1. tetragonal Ac4Mg2NNi2O11 (space group P4/mmm), middle pair: r²SCAN total magnetization of the cell 2 μB, largest atomic spin magnetic moment 0.592 μB
2. triclinic Hf5In2 (space group P-1), Pb atom occupying an In lattice site (PbIn), 1 in 8: r²SCAN N(E) within ~0.4 eV of EF 0.849 states/eV per atom
3. Pd3Ag (space group Cmmm), Cd substituting for Pd (next to 4 Ag and 8 Pd), 1 in 27: SCAN+rVV10 (remark: doubtful: it includes the strain energy of another functional's geometry) ΔE_sub -1.05 eV
4. ScRh6As4 (space group P-6m2), neutral Rh vacancy (11-fold site), 33-atom cell: HISS N(E) within ~0.4 eV of EF 0.367 states/eV per atom
5. Ba2SrPd4Bi3 (space group C222): r2SCAN+rVV10 N(E) within ~0.4 eV of EF 0.455 states/eV per atom
6. rhombohedral AgF2Ni (11-20) surface (space group R-3m), 8.7 Å film: HISS magnetic moment 0.49 μB per atom
7. tetragonal Al3Sc5 (space group P4/mmm): PET-OMAD-S (machine-learned potential) minimum optical phonon frequency ω_min at the Γ point (imaginary modes negative) 88.33 cm⁻¹
8. Sn4S5 (space group I4/m), (001) surface, 5.5 Å film: PET-OMAD-S (machine-learned potential) γ_surf 0.18 J m⁻²
9. rhombohedral Ag3Ga3Mg (space group R-3): r²SCAN formation energy -0.03 eV per atom
10. Sr2Pt3ZnGe4 (space group C222), In substituting for Ge (site 3 of 3), 1 in 12: GGA-PBEsol ΔE_sub 0.22 eV
11. NbAu (space group Cmme), (100) surface, 7.2 Å film: MS-PBEl theoretical bandgap energy 0.00 eV
12. wurtzite zinc telluride, Sn atom occupying a Zn lattice site (SnZn), 1 in 18: r²SCAN theoretical widest gap in the density of states around EF 0.859 eV, theoretical E_gap (HOMO-LUMO) 0.859 eV; vs expt.: ZnTe (P63mc): band gap 2.3 eV (nanostructure, micro-photoluminescence of single nanowires at room temperature)
13. tetragonal Ba2Ga4PtZn3 (space group P-4m2), neutral vacant Ga site (VGa) (site 2 of 3), 30-atom cell: GGA-PBEsol N(E) within ~0.4 eV of EF 0.498 states/eV per atom
14. trigonal GeSi4Sn (space group P-3m1), neutral vacant Si site (VSi) (site 3 of 4), 36-atom cell, from the pure elements: PET-OMat-S (machine-learned potential) formation enthalpy 2.85 eV
15. orthorhombic N2OZr6 (001) surface (space group Pnnm), 19.5 Å film: HISS WF 2.87 eV
16. MgSc5Pt4 (space group P4/mmm), (110) surface, 9.4 Å film: r²SCAN WF 3.66 eV
17. tetragonal Ag2Cu (001) surface (space group P4/nmm), 11.1 Å film: HSE (remark: doubtful: it includes the strain energy of another functional's geometry) γ_surf 0.83 J m⁻²
18. MgZr3Co2 (space group P4/mmm), (101) surface, 8.8 Å film: PET-OMat-S (machine-learned potential) γ_surf 1.42 J m⁻²
19. monoclinic BaCoO8Te2 (100) surface (space group C2/m), 8.4 Å film: GGA-PBEsol E_vac − E_VBM 5.46 eV
20. trigonal Bi2RuZr6 (space group P31m): r²SCAN lattice parameter a 7.985 angstrom, unit cell dimension c 3.680 angstrom
21. Mg5Hf3 (space group P4/mmm), (110) surface, 8.8 Å film: WC N(E) within ~0.2 eV of EF 0.848 states/eV per atom
22. Ba6IrPt2 (space group R-3), Ca substituting for Ba, 1 in 24: r2SCAN+SOC (remark: doubtful: it includes the strain energy of another functional's geometry) ΔE_sub 0.07 eV
23. monoclinic PdSe3Sn (space group P2_1/m), isolated sheet, 2 layers: rVV10 WF 5.31 eV
24. hexagonal MnGe (manganese monogermanide) (space group P6/mmm), (10-10) face, 15.9 Å film: optB86b-vdW (remark: doubtful: it includes the strain energy of another functional's geometry) γ_surf 1.71 J m⁻²